Calculated properties

compound, symmetry, system, experiment, method, remark, result
monoclinic AlAs₂Ga₅Sb₄, C2, -, -, PBE, -, V/N 27.8 A^3/atom
vacancy-ordered double perovskite Rb2PdCl6, Fm-3m, -, -, HSE06, -, theoretical Eg (direct) 2.345 eV
NaLiNb2O6, R3, -, -, LDA, -, V/N 11.5 A^3/atom
tetragonal CuO₂Sn, P4mm, -, -, LDA, doubtful: it relaxed to a cell whose proportions differ from the given one's by over 8%, V/N 13.5 A^3/atom
orthorhombic Cl₃FH₂In₂, Fmmm, -, -, PET-MAD-S 1.6 (machine-learned potential), -, V/N 21.9 A^3/atom
orthorhombic Fe₂MnNi₃, Pmmm, -, -, PBEsol, -, DOS within ~0.2 eV of EF 1.037 states/eV per atom; spin polarization ratio near the Fermi energy 25.10 %; largest local magnetic moment (spin contribution) 2.511 μB
Sc2Al, P63/mmc, "(10-10) surface, 12.6 Å film", -, MACE-MPA-0 (machine-learned potential), -, surface energy per unit area 1.41 J/m^2
cubic CdS, F4̄3m, -, volume 24.81 Å³/atom (diffraction), PBEsol, -, V/N 24.8 A^3/atom
trigonal NNbTa, P31m, -, -, r2SCAN, -, a 5.299 Å; lattice parameter c 4.959 Å
orthorhombic CHfN₃Zr₃, Amm2, "hafnium-site lead, 1-in-4 replacement", -, r2SCAN, -, DOS within ~0.4 eV of EF 0.263 states/eV per atom
tetragonal SSeZn₂, P4̄m2, -, -, PET-OMat-S+D3(BJ) (machine-learned potential), -, ΔE_mix vs. F4̄3m ZnS and F4̄3m ZnSe 9.429 meV atom⁻¹
rock-salt CHf(001) slab, -, slab thickness = 16.1 Å, -, PBEsol, -, mean nearest-neighbour distance 2.271 Å; separation of the film's two opposite outermost atomic planes 13.88 Å; min. internuclear distance 2.211 Å
cubic Co₅O₈Zn, F4̄3m, -, -, PBEsol, -, V/N 9.2 A^3/atom
trigonal C₃NbTa₂, P3̄m1, -, -, PBEsol, -, DOS within ~0.4 eV of EF 0.319 states/eV per atom
orthorhombic MoW(100) slab, Cmmm, slab thickness = 9.4 Å, -, PBEsol, -, DOS within ~0.2 eV of EF 1.004 states/eV per atom
trigonal C₂SiTa, P3m1, "carbon-site nitrogen (site 1 of 6), 1-in-24 replacement", -, PBE, -, substitution energy -0.90 eV
hexagonal AsTi(112̄0) slab, P6₃/mmc, slab thickness = 5.4 Å, -, r2SCAN, -, DOS within ~0.4 eV of EF 0.630 states/eV per atom
monoclinic GePdPtSi, Cm, -, -, r2SCAN, doubtful: it includes the strain energy of another functional's geometry, E_f -0.52 eV/atom
monoclinic BiSb₃Se₂Te₄, Cm, "2D sheet, 2-layer", -, PBE+D3, -, electron affinity 4.37 eV
orthorhombic B₄S₇Sr, Pmn2₁, "sulfur-site arsenic (site 4 of 4), 7.14% As substitution", -, HSE06@PBE, doubtful, theoretical largest eigenvalue gap in the neighborhood of the Fermi level 1.469 eV
orthorhombic CaCl₂, Pnnm, "chlorine-site bromine, 1-in-16 replacement", -, PBEsol, -, substitution energy 0.44 eV
orthorhombic PW(100) slab, -, slab thickness = 5.7 Å, -, PBEsol, -, mean nearest-neighbour distance 2.428 Å; separation of the film's two opposite outermost atomic planes 4.593 Å; min. internuclear distance 2.373 Å
orthorhombic AuCuSn₂(001) slab, Pnnm, slab thickness = 4.4 Å, -, PBE, -, mean nearest-neighbour distance 2.681 Å; separation of the film's two opposite outermost atomic planes 2.464 Å; min. internuclear distance 2.661 Å
rhombohedral Al₅As₃PSb(112̄0) slab, R3m, slab thickness = 4.0 Å, -, revTPSS, -, theoretical band-gap energy 2.04 eV